First-principles data

| compound | space group | case | experimental value | method | remark | result |
|---|---|---|---|---|---|---|
| WS2 (tungsten disulfide) | - | two-dimensional crystal, two layers, turned 180°, S over a hollow | - | hybrid DFT (HSE06) | - | E_vac − E_VBM 5.81 eV |
| MoWRu4Co2 | P-6m2 | 1 + 1 superlattice | - | MACE-MPA-0 (machine-learned potential) | - | heat of formation 0.12 eV per atom |
| GaSe | - | sheet | - | rVV10 | - | electron affinity 4.05 eV |
| CdMnS2 | P3m1 | - | - | DFT-PBE | - | crystallographic density D_x 4.003 g/cc; mean distance to the closest neighbouring atom 2.458 Å; lattice parameter a 4.091 Å; cell parameter along the c axis 6.627 Å; Mn–neighbour distance averaged over the 4 closest atoms 2.453 Å |
| CdMgZn2Se2S2 | P-42m | 2 + 2 superlattice | - | PET-MAD-S 1.6 (machine-learned potential) | - | elastic tensor component C44 32.90 GPa; isotropic Poisson ratio (VRH) 0.325; polycrystalline longitudinal elastic wave velocity v_l 4.595 km s⁻¹; transverse wave speed c_T in a polycrystalline solid 2.341 km s⁻¹; Θ_D (elastic) 273.5 K |
| LiTaO3 (lithium tantalate) | R-3c | - | - | DFT (r2SCAN) | - | harmonic mean of the directional hole effective masses 1.730 m₀ |
| ideal beta-cristobalite germanium dioxide | - | - | GeO2 (P42/mnm): volume 9.20 Å³/atom (diffraction) | DFT (LDA) | - | average volume per atom 20.5 Å³/atom |
| ScSbSe2Te | - | sheet | - | DFT (r2SCAN) | doubtful | electron affinity 3.93 eV |